Computed values

Ba2MnTeO6 (space group Fm-3m)
functional: GGA-PBEsol
remark: not the ground state
largest single-site spin moment (m$_{max}$): 4.110 Bohr magnetons
expt.: ordered moment = 4.34 μB (for Mn, 2.1 K, neutron powder diffraction)

orthorhombic NiGe (space group Pnma)
functional: GGA-PBEsol
DOS within ~0.2 eV of E$_F$: 0.300 states/eV per atom

Ba$_2$CuN$_2$ (barium copper nitride) (space group I4/mmm)
functional: r²SCAN
density: 5.696 g/cc
average nearest-neighbor distance ⟨d$_{NN}$⟩: 2.175 Å
a: 4.054 Å
lattice constant c: 12.99 Å
average distance from the Ba site to its 5 nearest neighbors: 2.848 Å

intermetallic YPd$_2$Al (space group P6$_3$/mmc), 12 GPa
functional: PET-OMAD-S (machine-learned potential)
remark: without LO-TO splitting
highest-frequency Γ mode without LO–TO splitting: 342 cm-1

CuAlTe2 (space group Pm)
functional: HSE06+D3
remark: doubtful
calculated minimum direct band gap: 1.462 eV
expt.: CuAlTe2 (I-42d): band gap = 2.06 eV

MgZn$_2$O$_3$ (magnesium zinc oxide) (space group P3m1), biaxially strained by +1% in the (0001) plane
functional: r²SCAN
isotropic average of the lattice thermal conductivity tensor at 300 K: 36.58 W/(m·K)
lattice thermal conductivity perpendicular to the c axis at 300 K: 40.52 W/(m·K)
c-axis phonon thermal conductivity κ$_{ph}$ at T = 300 K: 28.71 W/(m·K)
direction-averaged lattice contribution to the thermal conductivity at 300 K with every element isotopically pure: 39.35 W/(m·K)

MgLuCu3Ag (space group R3m)
functional: GGA-PBEsol
DOS within ~0.2 eV of E$_F$: 0.506 states/eV per atom
isotropic shear modulus μ (Hill approximation): 48.90 GPa
modulus of elasticity (Hill average): 127.3 GPa
C$_{11}$: 177.0 GPa
C$_{12}$: 69.99 GPa
C$_{13}$: 72.24 GPa

Cd$_2$Sc$_3$InO$_8$ (cadmium scandium indium oxide) (space group R$\bar{3}$m)
functional: HSE06
calculated VBM–CBM gap: 4.01 eV

intermetallic Cd$_3$Zn$_2$Al (space group Cmmm)
functional: LDA
DOS within ~0.2 eV of E$_F$: 0.300 states/eV per atom

ZrTiGe2O8 (space group Immm)
functional: r²SCAN
a: 5.954 Å
b-axis length: 6.444 Å
lattice constant c: 6.573 Å
density: 5.430 g/cc
average nearest-neighbor distance ⟨d$_{NN}$⟩: 1.924 Å

HfNbC$_2$ (hafnium niobium carbide) (space group R$\bar{3}$m), +3% biaxial strain in (11$\bar{2}$0), no Poisson relaxation
functional: MGGAC
remark: doubtful: the average over energy may be far from the value at the Fermi level itself, and can even change the other way
DOS within ~0.2 eV of E$_F$: 0.324 states/eV per atom

CsPbTlCl$_6$ (cesium lead thallium chloride) (space group P312), biaxially strained by +2% in the (11$\bar{2}$0) plane
functional: HISS
calculated VBM–CBM gap: 3.49 eV

ordered SrZn$_{0.5}$Cd$_{0.5}$OSe (space group Cm), lattice fixed to that of Sr$_2$ZnCdO$_2$Te$_2$
functional: r2SCAN+D3(BJ)
one-third of the trace of the high-frequency dielectric tensor: 4.637
mean long-wavelength refractive index: 2.153

VW (space group Fd-3m), -0.75% biaxial strain in the (111) plane
functional: HSE06
calculated VBM–CBM gap: 0.00 eV

PdAl$_4$Si (palladium aluminum silicide) (space group R$\bar{3}$m)
functional: HSE03
remark: doubtful: the k-mesh, or the interpolation on it, may be too coarse
DOS within ~0.2 eV of E$_F$: 0.261 states/eV per atom

Ba$_2$PCl (space group R$\bar{3}$m)
functional: PET-OMat-S (machine-learned potential)
E$_f$: -1.74 eV atom⁻¹

RhIn2 (space group I4/mcm)
functional: HSE06
remark: doubtful: it includes the strain energy of another functional's geometry
E$_f$: -0.50 eV atom⁻¹

Pb5SSe2Te2 (space group I4mm)
functional: GGA-PBEsol
volume: 30.0 Å³/atom

ZnCd3SeTe3 (space group R3m)
functional: GGA-PBEsol
remark: without LO-TO splitting
highest-frequency Γ mode without LO–TO splitting: 186 cm-1

CaCdF$_4$ (calcium cadmium fluoride) (space group Pmmn), SL with (m, n) = (2, 2)
functional: GGA-PBEsol
one-third of the trace of the high-frequency dielectric tensor: 2.592
isotropic average of the lattice thermal conductivity tensor at 300 K: 3.238 W/(m·K)
direction-averaged lattice contribution to the thermal conductivity at 300 K with every element isotopically pure: 3.244 W/(m·K)
mean long-wavelength refractive index: 1.610

LaGe$_5$ (lanthanum germanide) (space group Immm), +2.25% biaxial strain in (100), no Poisson relaxation
functional: PET-OMat-S (machine-learned potential)
remark: without LO-TO splitting
highest-frequency Γ mode without LO–TO splitting: 196 cm-1

rutile-type RuO$_2$, biaxially strained by -1.5% in the (001) plane
functional: GGA-PBEsol
lowest zone-centre optic mode frequency (negative when imaginary): 171.7 cm-1

Co4FeRu3 (space group Im-3m)
functional: PBEsol+DMFT
largest paramagnetic-state d-shell local moment at long times: 2.633 Bohr magnetons
largest equal-time local magnetic moment of any d shell: 2.849 Bohr magnetons

ordered AlTa$_{0.5}$Nb$_{0.5}$S$_4$ (space group Immm)
functional: LDA
volume: 18.9 Å³/atom

ordered Ba$_{0.25}$Sr$_{0.75}$O (space group Pm$\bar{3}$m)
functional: GGA-PBEsol
one-third of the trace of the high-frequency dielectric tensor: 3.985
mean long-wavelength refractive index: 1.996
linear birefringence (e-ray index minus o-ray index): 0.000

In$_2$C (indium carbide) (space group P6$_3$/mmc)
functional: GGA-PBEsol
DOS within ~0.2 eV of E$_F$: 0.105 states/eV per atom

AlScGe2O7 (space group C2)
functional: r2SCANh
calculated VBM–CBM gap: 5.67 eV

CaTi2Pt2 (space group I4/mmm)
functional: LDA (VWN)
DOS within ~0.2 eV of E$_F$: 0.639 states/eV per atom

monoclinic BaBiO$_3$ (space group C2/m)
functional: r²SCAN
volume: 16.6 Å³/atom
expt.: volume = 16.42 Å³/atom (diffraction)

ordered Cd$_{0.125}$Zn$_{0.875}$Se$_{0.25}$Te$_{0.75}$ (space group Pmm2), biaxially strained by -1.6% in the (010) plane
functional: r²SCAN
volume: 27.3 Å³/atom

Ga$_4$C$_3$ (gallium carbide) (space group R$\bar{3}$m)
functional: EV93
calculated minimum direct band gap: 1.279 eV

MgZn3Se2Te2 (space group Pm)
functional: BEEF-vdW
orientationally averaged effective hole mass (harmonic average): 0.230 m₀